GeHfO4 (P-3m1) (pressure: 2 GPa) was studied in HSE06@PBE, where its calculated bandgap equals 4.4 eV.
In the lab, MgO (phase not stated) shows a band gap of 7.8 eV (bulk value, approximate). MgO (P4/mmm) was studied in GW (G0W0 from PBEsol), where its calculated bandgap equals 3.8 eV.
CuIn2 (Fm-3m) (+1.6% strain along the [001] axis, no transverse cell relaxation) was studied in DFT-PBEsol, where its calculated bandgap equals 0.0 eV.
ordered In0.5Ga0.375Al0.125N (Pm) (applied [001]–[010] shear of +1.5%) was studied in AM05, where its calculated bandgap equals 0.5 eV.
Within DFT (r2SCAN), HgCdTe2 (P-4m2) is found to have a calculated bandgap of 0.2 eV.
Measurements on unstrained TaCu3S4 (P-43m) find an optical gap of 2.7 eV (at an unstated temperature, by optical absorption). sulvanite TaCu3S4 (in the Cu3TaSe4 lattice) was studied in HSEsol, where its calculated bandgap equals 3.0 eV.
AlGaNP (P3m1) (pressure: 6 GPa) was studied in DFT-PBEsol, where its calculated bandgap equals 0.0 eV.
Within DFT (LDA), TiAlPbLaO6 (F-43m) is found to have a calculated bandgap of 2.5 eV.